## Li2CuW2O8 [P-1], -3% uniaxial strain along [100]
PBE results
harmonic average of the effective mass of holes over crystal directions: 1.363 m0
maximum site-projected spin moment: 0.604 μ_B
ΔE vs. the undeformed cell: 4.178 meV/atom
axial stress under uniaxial loading (tensile positive): -3.600 GPa
measured: Li2CuW2O8 (P-1): ordered moment 0.65 μB (for Cu, at 1.5 K, by neutron diffraction, on a polycrystal)

## cubic cobalt [Fm-3m]
RPBE results
magnetic moment: 1.72 Bohr magnetons per atom
measured: saturation moment per atom 1.7 μB (fcc, approximate value)

## KScTi2O6 [Amm2]
PBE results
cell volume per atom: 12.3 Å^3/atom

## monoclinic AgCu5Sn2 [Pm]
LDA results
D(E) averaged from about 0.4 eV below to about 0.4 eV above EF: 0.255 states/eV per atom

## monoclinic CoFe [P21/m]
PBE results
magnetic moment: 2.14 Bohr magnetons per atom
measured: CoFe (Pm-3m): saturation moment per atom 2.42 μB (ordered alloy)

## monoclinic AuAg3Sn4 [P2/m]
PW91 results
remark: without LO-TO splitting
highest Γ-point phonon frequency: 183 cm⁻¹

## monoclinic Zr4Mo5Fe3 [C2/m], under uniaxial strain of +2% in the [010] direction
PET-OMat-S (machine-learned potential) results
cell volume per atom: 16.8 Å^3/atom

## rhombohedral ordered Mg0.5Cd0.5SnO3 [R3], (0001) biaxial strain, ε = -1%
PBEsol results
conduction-band effective mass: 0.23 m0

## orthorhombic MnAl6, (001) biaxial strain, ε = +2.25%
PET-OMAD-S (machine-learned potential) results
ΔE vs. the undeformed cell: 9.148 meV/atom
direction-averaged in-plane stress σip (positive for tension): 4.192 GPa

## 2H delafossite silver aluminate, under biaxial strain of +1.5% in the (0001) plane, other dimensions fixed
PBEsol results
calculated lowest direct bandgap: 2.607 eV

## cubic Mo3Fe2B [P4132]
PBE results
maximum site-projected spin moment: 2.200 μ_B

## trigonal ZrHf2SiO8 [P3m1], pressurized to 8 GPa
PET-OMat-S (machine-learned potential) results
cell volume per atom: 24.7 Å^3/atom

## hexagonal tungsten disulfide [P63/mmc], (0001) biaxial strain, ε = -2.4%
PBE+D3(BJ) results
lowest Γ-point phonon frequency excluding acoustic modes (imaginary reported as negative): 30.72 cm⁻¹
average electronic part of the relative permittivity: 11.53
n_avg (long-wavelength limit, mean over directions): 3.396
extraordinary minus ordinary refractive index: -1.067
measured: WS2 (P63/mmc): size of the birefringence 1.31 (roughly, optically negative, for light of 1,550 nm, by spectroscopic ellipsometry, on exfoliated multilayer flakes); unstrained WS2 (3R, R3m): electronic permittivity 6.8 (along c, 77 K, derived from reflectance at 0.83 um, liquid-nitrogen temperature); unstrained WS2 (layered, uniaxial, P63/mmc): refractive index 2.44 (at 1550 nm, along c, spectroscopic ellipsometry)

## monoclinic SnHfS2Se2 [P2/m]
PBE+D3(BJ) results
⟨d⟩ from the Hf site to its 6 NNs: 2.635 Å

## orthorhombic niobium phosphide [Pnma]
PBEsol results
E_form: -0.97 eV per atom

## rhombohedral In5Cl9 [R-3c]
PBEsol results
calculated band gap: 2.61 eV